Calculated properties

CrNbO4 (chromium niobate) [#119] by r2SCAN+rVV10 => largest local magnetic moment (spin contribution) 2.850 Bohr magnetons
NbO2 (niobium dioxide) [#141] by r2SCAN+rVV10 => electronic density of states near the Fermi level (within about 0.2 eV) 0.246 states/eV per atom
TiO2 [P3121] by DFT (PBE) => calculated Eg^dir 3.433 eV [measured: TiO2 (anatase, I41/amd): smallest direct gap 3.98 eV (experiment quoted from earlier work)]
tetragonal NbRu, at 15 GPa by DFT (PBE) (remark: doubtful: the average over energy may be far from the value at the Fermi level itself, and can even change the other way) => electronic density of states near the Fermi level (within about 0.2 eV) 1.097 states/eV per atom
CsCl-type ruthenium aluminide, +1.2% biaxial strain in the (001) plane by r2SCAN meta-GGA => electronic density of states near the Fermi level (within about 0.2 eV) 0.765 states/eV per atom, mean carrier speed at the Fermi energy 5.714 10⁵ m/s, strain energy 3.943 meV per atom, mean biaxial stress (tension positive) 4.174 GPa
NbO4W [#65], -1.2% biaxial strain in the (001) plane by DFT (PBE) => electronic density of states near the Fermi level (within about 0.2 eV) 0.500 states/eV per atom, strain energy 5.430 meV per atom, mean biaxial stress (tension positive) -6.022 GPa
CHf2N2Ti [#156] by SevenNet-l3i5 (machine-learned potential) => bulk elastic modulus 233 GPa
Br4HgPb, free-standing 2D crystal, on the lattice of CdHgBr4 by HSE06@PBE => calculated Eg^dir 3.263 eV
PbSn3Te4 [#221] by SevenNet-0 (machine-learned potential) => cell volume per atom 33.6 Å³/atom
AgInSTe [#160] by SevenNet-l3i5 (machine-learned potential) => heat of formation -0.25 eV atom⁻¹
GeO16Si6Sn [#5], +1% biaxial strain in the (010) plane by PBE+D3(BJ) => hole effective mass mh* harmonically averaged over directions 2.913 m_0
S4TiZr [#164] by DFT-LDA => calculated Eg^dir 0.295 eV
MnPd3B2C2 [P-6m2] by SevenNet-l3i5 (machine-learned potential) (remark: without LO-TO splitting) => highest optical phonon frequency at Γ 1152 1/cm
Ga4SSeTe2, free-standing 2D crystal, +2% uniaxial strain along a shortest lattice vector, other dimensions held by DFT-LDA => electron affinity χ 4.24 eV
GeS (germanium monosulfide), free-standing 2D crystal, +1.2% uniaxial strain in its plane, at right angles to a shortest lattice vector by PET-OMAD-S (machine-learned potential) => softest optical mode frequency at q = 0 (negative if unstable) 90.03 1/cm
Ge2SiSn3 [#8] by GFN1-xTB (tight binding) => polycrystalline shear modulus in the Voigt-Reuss-Hill approximation 21.24 GPa, E_Hill 57.57 GPa, Poisson's ratio (Voigt–Reuss–Hill average) 0.355, empirical-model Hv 3.208 GPa, vL (polycrystal) 4.239 km s⁻¹, aggregate shear-wave velocity VS 2.010 km s⁻¹
Au3Se2TaTe2 [#35] by PET-OMat-S (machine-learned potential) => heat of formation -0.30 eV atom⁻¹
As2Ga2InSb [#44] by DFT-LDA => bulk elastic modulus 61 GPa
AlAs3In2 [#44], on the lattice of In2AlP3 by DFT (PBE) => calculated Eg^dir 0.911 eV
AgLiO6Ta2 [#146] by MACE-MPA-0 (machine-learned potential) => cell volume per atom 11.9 Å³/atom
AlAsPSb [#156] by DFT (PBE) => electronic density of states near the Fermi level (within about 0.2 eV) 0.181 states/eV per atom, mean carrier speed at the Fermi energy 4.261 10⁵ m/s
F6K2MnNa [#139], -2.4% biaxial strain in the (001) plane by MACE-MPA-0 (machine-learned potential) => strain energy 5.144 meV per atom, mean biaxial stress (tension positive) -2.335 GPa
Cd2S3SeZn2 [#156] by SevenNet-0 (machine-learned potential) => elastic tensor component C44 13.42 GPa, Poisson's ratio (Voigt–Reuss–Hill average) 0.362, vL (polycrystal) 4.173 km s⁻¹, aggregate shear-wave velocity VS 1.941 km s⁻¹, Debye temperature from elastic wave velocities 225.9 K
Pb2CoVO6 [Pmm2] by DFT (PBEsol) => cell length a 3.696 Å, lattice parameter b 7.507 Å, lattice parameter c 4.766 Å, crystallographic density Dx 7.787 g/cm^3, average distance from each atom to its closest neighbor 1.898 Å